According to LDA, SmAg4In (F-43m) (compare: mixture) (remark: 4f levels left out) has a volume in LDA of 18.99 Å³ per atom and a formation energy in LDA of -0.288 eV per atom.

At the r2SCAN level, LuZnON (P3m1) shows a net magnetic moment of 0.00 μB per atom.

According to r2SCAN, K₂CrP₂ (Ibam) has a calculated least direct gap of 0.32 eV.

At the r2SCAN level, GdCu2MnO6 (C2/m) shows a formation energy of -1.77 eV per atom.

At the HSE06 level, Ba₂InBr₅ (I4/mcm) shows a calculated band gap of 4.00 eV.

According to PBE, NaMnO₂ (P2₁/c) has a largest atomic moment of 3.03 μB, a magnetisation of 0.00 T and a lead of parallel spins over the best other order of -60 meV per magnetic atom. As measured, NaMnO2 (C2/m) has an ordered moment of 2.92 μB (for Mn).

According to r2SCAN, TiMnCuBe₃ (R3m) has a volume of 10.9 Å³ per atom.

At the r2SCAN level, SrAl2O4 (C2) shows a formation energy of -3.20 eV per atom. As measured, SrAl2O4 (P21) has a formation enthalpy of -554.98 kcal/mol, or -3.438 eV/atom (298 K).

At the PBE level, CuScSe₂ (P3m1) shows a calculated band gap of 0.65 eV.

At the r2SCAN level, EuNi₂P₂ (I4/mmm) shows a volume of 14.6 Å³ per atom. Experimentally, it has a volume of 14.68 Å³/atom (diffraction).

At the r2SCAN level, Li₄Mg₃GeAs₂ (P3m1) shows a net magnetic moment of 0.00 μB per atom.

At the PBEsol+DMFT on the frontier bands at 600 K, paramagnetic level, NaCrCl3 (Cc) (kelvin: 600) shows a paramagnet's gap by DMFT on the frontier bands of 2.7 eV, a paramagnet's lasting local moment along one axis by DMFT on the frontier bands of 4 μB and an instantaneous local moment along one axis by DMFT on the frontier bands of 3.99 μB.

At the PBE level, CaFe4B4 (P42/n) shows a density of 5.45 g/cm³, an energy above competing phases of -35 meV/atom, a cohesive energy of 5.54 eV/atom and a states at Fermi level of 0.25 per eV per atom.

At the G0W0 with the Bethe-Salpeter equation (from r2SCAN) level, CsPH₂ (Cmcm) shows an energy of the lowest direct exciton by G0W0 and the Bethe-Salpeter equation of 3.48 eV and a calculated binding energy of the exciton that the optical gap counts of 0.64 eV.

According to r2SCAN, NaBO2 (R-3c) has a volume of 10.7 Å³ per atom. Measurements on it find a volume of 11.08 Å³/atom (diffraction).

According to r2SCAN+U, NiP₂O₅F₂ (C2) has a volume of 13.1 Å³ per atom.